We ran AM05 on trigonal Ba$_{3}$SrTa$_{2}$O$_{9}$ (P$\bar{3}$m1) (-1% biaxial strain parallel to (11$\bar{2}$0)) and found that its effective mass of electrons is 0.67 mₑ. We ran GGA-PBEsol on tetragonal CdFeO$_{2}$ (P4/mmm) and found that its average DOS within approximately ±0.2 eV of the Fermi level is 0.828 states/eV per atom, its mean magnitude of the group velocity on the Fermi surface is 1.506 10⁵ m/s, its spin polarization ratio near the Fermi energy is -98.20 %, its G$_{VRH}$ is 42.33 GPa, its Hill-averaged Young's modulus is 116.9 GPa and its stiffness matrix element C11 is 229.6 GPa. When 3C-SiC (F-43m) (-0.5% uniaxial strain along [001]) is calculated with LDA, the directionally averaged hole effective mass (harmonic mean) is 0.492 mₑ. In experiments on unstrained SiC (3C, F-43m), the hole mass is 0.45 m_e. When tetragonal VO$_{2}$ (I4$_{1}$/amd) is calculated with r²SCAN, the net spin moment is 0.33 μB per atom. We ran GGA-PBE on rhombohedral InGa$_{4}$P$_{2}$Bi$_{3}$ (R3m) and found that its average DOS within approximately ±0.2 eV of the Fermi level is 0.109 states/eV per atom. We ran GGA-PBE on DyK4Ni2Se6 (C2) (remark: 4f levels left out) and found that its calculated E$_{CBM}$ − E$_{VBM}$ over the mesh k-points only (may exceed the true E$_{g}$, taken as 0 if below 0.1 eV) is 0.21 eV. When a sheet of Sc2Te3 (+1% uniaxial strain along a shortest lattice vector) is calculated with GGA-PBE (remark: doubtful), the effective mass of electrons is 0.52 mₑ. We ran GGA-PBEsol on tetragonal Pb$_{2}$ZrSnO$_{6}$ (I4mm) and found that its calculated E$_{g}$ (direct) is 2.610 eV. When Ta3NiSi4 (Pm) is calculated with GGA-PBEsol, the volume per atom is 14.4 Å³ per atom. When thortveitite-type In$_{2}$Ge$_{2}$O$_{7}$ (C2/m) (at 6 gigapascals) is calculated with r²SCAN, the volume per atom is 12.5 Å³ per atom. In the lab, In2Ge2O7 (C2/m) at ambient pressure shows a volume of 12.54 Å³/atom (diffraction). When tetragonal Li$_{2}$PCl$_{5}$ (I4/m) is calculated with LDA, the volume per atom is 19.1 Å³ per atom. When cubic Si$_{3}$N$_{4}$ is calculated with GGA-PBEsol, the mass density is 4.011 g/cc, the mean distance to the closest neighbouring atom is 1.806 Å, the lattice parameter a is 7.745 Å and the mean distance between the Si site and its first-shell neighbors is 1.854 Å. Measurements on it find a density of 3.93 g/cm³ (γ, powder, X-ray density, X-ray diffraction) and a = 7.8 Å (γ, powder, X-ray diffraction). When cubic NiCu (Pm$\bar{3}$m) is calculated with GGA-PBE, the mean magnitude of the group velocity on the Fermi surface is 2.102 10⁵ m/s and the maximum spin magnetic moment on a single atom is 0.164 Bohr magnetons. When monoclinic Pt$_{4}$S$_{3}$Se$_{3}$Te$_{2}$ (Pm) (uniaxially strained by +4.5% along [100]) is calculated with PBE+D3(BJ), the volume per atom is 20.6 Å³ per atom. We ran optB88-vdW on hexagonal Ru$_{5}$Pt$_{3}$ (P$\bar{6}$m2) (+2.4% biaxial strain parallel to (0001)) and found that its average DOS within approximately ±0.2 eV of the Fermi level is 1.185 states/eV per atom. We ran LAK on tetragonal AlTiCN (P4/mmm) (lattice parameters set to VTiCN values) and found that its average DOS within approximately ±0.2 eV of the Fermi level is 0.043 states/eV per atom. When 2H-BaMnO$_{3}$ (P6$_{3}$/mmc) is calculated with GGA-PBEsol, the ΔH$_{f}$ is -2.38 eV per atom. We ran PET-OMat-S (machine-learned potential) on orthorhombic Ba$_{4}$HfZrTi$_{2}$O$_{12}$ (Amm2) (biaxially strained by +2% in the (100) plane, cell otherwise fixed) and found that its ΔE vs. the undeformed cell is 10.24 meV/atom and its mean biaxial stress (tension positive) is 5.375 GPa. When monoclinic Sc$_{3}$In$_{2}$Al$_{3}$N$_{8}$ (Cm) (+2.25% biaxial strain parallel to (010)) is calculated with GGA-PBE (remark: doubtful), the effective mass of electrons is 1.49 mₑ. We ran rSCAN on a freestanding sheet of CrFeBr$_{6}$ (biaxial strain ε$_{∥}$ = +1.6%) (remark: not the ground state) and found that its IP is 7.11 eV. When orthorhombic ordered Ta$_{0.5}$Nb$_{0.5}$N (Imm2) is calculated with LAK, the average DOS within approximately ±0.2 eV of the Fermi level is 0.030 states/eV per atom. When rhombohedral BiSb$_{3}$Si$_{4}$O$_{14}$ (R$\bar{3}$m) is calculated with MACE-MPA-0+D3(BJ) (machine-learned potential), the stiffness matrix element C44 is 82.41 GPa, the Poisson's ratio ν$_{H}$ in the Hill approximation is 0.338, the longitudinal sound velocity v$_{l}$ (polycrystalline) is 7.342 km/s, the polycrystalline transverse sound velocity is 3.633 km/s and the θ$_{D}$^el is 550.4 K. We ran GGA-PBE on monoclinic Ga$_{2}$B$_{3}$N$_{3}$As$_{2}$ (Cm) (at 2 gigapascals) and found that its calculated E$_{g}$ (direct) is 0.979 eV. We ran GGA-PBE on trigonal Zr$_{3}$Si$_{5}$C$_{8}$ (P3m1) and found that its directionally averaged hole effective mass (harmonic mean) is 0.370 mₑ.